ordered Hg0.5Zn0.5Se0.5Te0.5 in R3m, +2.4% (0001) biaxial strain
functional: PET-OMAD-S+D3(BJ) (machine-learned potential)
lowest optical phonon frequency at Γ (imaginary shown as negative): 25.73 cm⁻¹

Sc5Ga2N7 in R-3m
functional: DFT-PBE
mass density: 4.966 g/cm^3
average nearest-neighbor distance ⟨dNN⟩: 2.221 angstrom
cell parameter a: 3.158 angstrom
length of lattice vector c: 53.69 angstrom
mean bond length between the Ga site and its 6 nearest neighbours: 2.188 angstrom

SrLaZnTaO6 in F-43m
functional: revPBE
theoretical band-gap energy: 2.82 eV

ZrLi intermetallic in P4/nmm
functional: DFT-PBE
electronic DOS in a window of about ±0.2 eV centered on the Fermi energy: 0.718 states/eV per atom
mean magnitude of the group velocity on the Fermi surface: 2.583 10⁵ m/s

Pb6O (lead oxide) in P-31c, -2% (0001) biaxial strain
functional: DFT-PBEsol
out-of-plane strain ε⊥ for the (0001) orientation: 2.830 %

zirconium silicate (ZrSiO4) in P-6m2
functional: DFT-PBE
remark: doubtful
hole effective mass (harmonic mean over directions): 2.310 m0

TiBiRu2O6 (titanium bismuth ruthenium oxide) in R3
functional: MACE-MPA-0 (machine-learned potential)
E_f: -1.54 eV atom⁻¹

Ruddlesden–Popper Ba3Sn2O7
functional: DFT-PBEsol
E_f: -2.43 eV atom⁻¹

SrSeS in Cc
functional: DFT (LDA)
mean bond length between the Sr site and its 8 nearest neighbours: 3.050 angstrom

BaHfN2 (barium hafnium nitride) in R3m, +2.4% (0001) biaxial strain
functional: HSE06@PBE
theoretical minimum direct band gap: 3.253 eV
experiment: unstrained BaHfN2 (P4/nmm): smallest direct gap = 2.18 eV (298 K, diffuse reflectance)

TiMo2 intermetallic in Fmmm, [010] axis strained uniaxially by -1%
functional: DFT-PBEsol
electronic DOS in a window of about ±0.2 eV centered on the Fermi energy: 1.054 states/eV per atom
mean magnitude of the group velocity on the Fermi surface: 4.560 10⁵ m/s

NbWCr2N2 (niobium tungsten chromium nitride) in P4mm
functional: RPBE
remark: doubtful: the average over energy may be far from the value at the Fermi level itself, and can even change the other way
electronic DOS in a window of about ±0.2 eV centered on the Fermi energy: 0.397 states/eV per atom

Hf4CN2 in Cmme
functional: DFT-PBEsol
V/N: 13.3 Å³/atom

GaAlP2 in P3m1
functional: DFT-PBEsol
lowest optical phonon frequency at Γ (imaginary shown as negative): 85.66 cm⁻¹
mean clamped-ion dielectric constant: 9.460
zero-frequency electronic refractive index (directional average): 3.076

HfTiO4 in Cmmm
functional: SevenNet-l3i5 (machine-learned potential)
energy relative to the P4/mmm phase: -160.8 meV/atom

TiPtSi in Pnma, -1.2% biaxial strain in the (100) plane
functional: MACE-MPA-0 (machine-learned potential)
V/N: 14.9 Å³/atom

Pt in Fm-3m
functional: DFT-r2SCAN
elastic stiffness coefficient c44: 60.18 GPa
Poisson's ratio νH in the Hill approximation: 0.408
longitudinal acoustic velocity (polycrystalline average): 4.033 km s⁻¹
shear sound speed (polycrystalline): 1.587 km s⁻¹
Debye temperature from elastic constants: 215.5 K
experiment: C44 = 76.5 GPa (single crystal, 300 K), Poisson's ratio = 0.38 (polycrystal, 295 K), longitudinal speed of sound = 4075 m/s (fcc), transverse speed of sound = 1.76 km/s (polycrystal), Debye temperature = 240 K (compiled low-temperature limit)

CuZn3O4 (copper zinc oxide) in Cm
functional: DFT-PBEsol
electronic DOS in a window of about ±0.2 eV centered on the Fermi energy: 0.392 states/eV per atom
spin polarization ratio near the Fermi energy: -54.00 %
largest single-site spin moment (m_max): 0.532 μ_B

ordered Ba0.5Sr0.5P2O6 in P2/m
functional: DFT-PBEsol
hole effective mass (harmonic mean over directions): 2.834 m0

ordered MoSe0.5Te1.5 in P3m1, -1% (0001) biaxial strain
functional: rev-vdW-DF2
out-of-plane strain ε⊥ for the (0001) orientation: 0.550 %

NbWCN in Pmma
functional: SCAN
remark: doubtful: it includes the strain energy of another functional's geometry
E_f: -0.45 eV atom⁻¹

Cs2PdCl6 in Fm-3m
functional: DFT-PBEsol
V/N: 29.2 Å³/atom

Pd3Ni3GeSi2 in Pm, [100] axis strained uniaxially by +1.5%
functional: DFT (LDA)
electronic DOS in a window of about ±0.2 eV centered on the Fermi energy: 0.248 states/eV per atom

ordered InCaAs0.5Sb0.5 in P4mm
functional: DFT-PBEsol
E_f: -0.57 eV atom⁻¹

PdAu3 intermetallic in C2/m, under biaxial strain of +2.4% in the (100) plane, other dimensions fixed
functional: SevenNet-l3i5 (machine-learned potential)
strain energy Es: 16.89 meV/atom
average in-plane stress (tensile positive): 5.989 GPa

SnSiC2 in R3m
functional: DFT-PBE
cell parameter a: 3.348 angstrom
length of lattice vector c: 16.51 angstrom
mass density: 5.308 g/cm^3
average nearest-neighbor distance ⟨dNN⟩: 1.961 angstrom

AlSb in F-43m, +1.2% biaxial strain in the (111) plane
functional: DFT-PBEsol
V/N: 29.8 Å³/atom
experiment: unstrained AlSb (F-43m): volume = 28.86 Å³/atom (diffraction)

ordered InP0.5As0.5 in P-4m2, +1% (100) biaxial strain
functional: PET-OMat-S (machine-learned potential)
strain energy Es: 1.917 meV/atom
average in-plane stress (tensile positive): 1.073 GPa

TiCo2Ta intermetallic in P4/mmm
functional: DFT-PBE
remark: not the ground state; doubtful: it includes the strain energy of another functional's geometry
E_f: -0.23 eV atom⁻¹

ordered NiGe0.5Si0.5 in P2_1/m
functional: DFT-PBE
cell parameter a: 5.296 angstrom
b lattice parameter: 3.401 angstrom
length of lattice vector c: 5.770 angstrom
mass density: 6.970 g/cm^3
average nearest-neighbor distance ⟨dNN⟩: 2.317 angstrom
conventional unit cell angle β: 90.08 °

In5AlN6 (indium aluminum nitride) in P31m
functional: DFT-r2SCAN
theoretical minimum direct band gap: 0.609 eV

Ta2RuCu intermetallic in P4mm
functional: PET-OMat-S (machine-learned potential)
bulk modulus K: 206 GPa